formula & symmetry & functional & result & lab value \\
\hline
Ca2AlNbO6 & C2/m & r²SCAN & Al quadrupolar coupling magnitude 0.750 MHz; max. NQR freq. (Al) 0.208 MHz; EFG tensor eigenvalue V$_{zz}$ for Nb 1.58 ×10²¹ V/m²; (V$_{xx}$ − V$_{yy}$)/V$_{zz}$ at the Nb site 0.82; Nb quadrupolar coupling magnitude 12.2 MHz; max. NQR freq. (Nb) 1.92 MHz & - \\
monoclinic C$_9$H$_{17}$NO$_3$ & P2$_1$ & r2SCAN+rVV10 shifted to the HSE06 gap & lowest photon energy with direct absorption coefficient α$_{dir}$ ≥ 1 μm⁻¹ 6.57 eV; computed excess of the optical onset over the energy gap 0.02 eV; lowest photon energy with direct absorption coefficient α$_{dir}$ ≥ 10 μm⁻¹ 6.64 eV; α$_{direct}$ at λ = 589 nm 0.00 per μm; photovoltaic efficiency limit of a 0.5 μm film from direct optical transitions 0.0 % & - \\
rhombohedral Sc$_2$MgAu$_4$Al & R$\bar{3}$m & r²SCAN & bare plasma frequency ω$_{pl}$ 4.96 eV; rms electron group velocity at E$_F$ 6.14 ×10⁵ m/s; product of resistivity and mean free path 13.4 ×10⁻¹⁶ Ω m²; minimum plasma frequency 4.93 eV; largest principal plasma frequency 5.00 eV; ρ × λ (best axis) 13.3 ×10⁻¹⁶ Ω m² & - \\
orthorhombic Sr$_2$Pd$_4$Zn$_5$ & Fmmm & r²SCAN & EFG tensor eigenvalue V$_{zz}$ for Sr 8.68 ×10²¹ V/m²; (V$_{xx}$ − V$_{yy}$)/V$_{zz}$ at the Sr site 0.02; Sr quadrupolar coupling magnitude 64.0 MHz; max. NQR freq. (Sr) 10.7 MHz; EFG tensor eigenvalue V$_{zz}$ for Pd -1.67 ×10²¹ V/m²; (V$_{xx}$ − V$_{yy}$)/V$_{zz}$ at the Pd site 0.12 & - \\
ZnAu2Br4 & I-42m & r2SCAN + SOC & valence-band spin splitting 0.00 meV; valence-band spin-splitting coefficient α 0.14 eV Å; conduction band spin-splitting energy 0.00 meV & - \\
Bi2In3O8 & C2/m & r²SCAN & orbital-resolved DOS at E$_F$ for Bi 6s (eV⁻¹ per Bi atom) 0.41; orbital-resolved DOS at E$_F$ for Bi 6p (eV⁻¹ per Bi atom) 0.036; orbital-resolved DOS at E$_F$ for In 5s (eV⁻¹ per In atom) 0.006; orbital-resolved DOS at E$_F$ for In 5p (eV⁻¹ per In atom) 0.017; orbital-resolved DOS at E$_F$ for O 2p (eV⁻¹ per O atom) 0.39 & - \\
tetragonal CaRu$_2$AsP & I4mm & r²SCAN & D(E$_F$) 0.26 per eV per atom & - \\
PuOBr2 & Immm & r2SCAN+rVV10 & in-plane effective electron mass m*$_e$,∥ 2.3 m0; density-of-states mass of conduction electrons 8.0 m0; effective density of states in the conduction band at 300 K 5.7e+20 cm^-3; E(next same-spin CB) − E(lowest CB) 0.05 eV; ΔE from CBM to opposite-spin CBM 1.36 eV; effective mass of a hole (m*$_h$) 3.5 m0 & - \\
tetragonal Fe$_4$Pd$_5$Au & P4/mmm & r²SCAN & orbital-resolved DOS at E$_F$ for Fe 3d (eV⁻¹ per Fe atom) 0.91; orbital-resolved DOS at E$_F$ for Pd 4d (eV⁻¹ per Pd atom) 0.26; orbital-resolved DOS at E$_F$ for Au 5d (eV⁻¹ per Au atom) 0.13 & - \\
tetragonal ZnBeSe$_2$ & I$\bar{4}$2d & r2SCAN shifted to the HSE06 gap & static refractive index n(0) 2.42; ε$_∞$ 5.85; index of refraction n for 589 nm light 2.53; optical anisotropy Δn in the long-wavelength limit 0.030; birefringence value (Δn) at λ = 589 nm 0.035; Abbe number V$_d$ 18 & - \\
triclinic C$_{14}$H$_{20}$O$_6$ & P$\bar{1}$ & r2SCAN+rVV10 & volume 8.8 Å³ per atom & volume 9.40 Å³/atom (294 K, diffraction) \\
Ru3Rh6Pt2 & P-1 & r²SCAN & electronic density of states N(E$_F$) with SO coupling 1.05 per eV per atom; atomisation energy per atom including spin-orbit effects 5.47 eV atom⁻¹ & - \\
Tl2CrUCl8 & P-1 & r2SCAN+U+rVV10 & effective electron mass at 16° to the c direction 11 m0; effective electron mass along a direction 13° from [010] 37 m0 & - \\
monoclinic CsVOBr$_4$ & C2 & r2SCAN+rVV10 & computed E$_g$ 0.92 eV & - \\
tetragonal Hf$_3$RuZn$_2$ & P4/mmm & r²SCAN & bulk modulus K 148 GPa & - \\
tetragonal SrCu$_2$CdF$_8$ & I$\bar{4}$ & r²SCAN & density-of-states mass of conduction electrons 9.5 m0; effective density of states in the conduction band at 300 K 7.4e+20 cm^-3; E(next same-spin CB) − E(lowest CB) 2.83 eV; ΔE from CBM to opposite-spin CBM 0.17 eV; effective mass of a hole (m*$_h$) 34 m0; m$_{dh}$* 20 m0 & - \\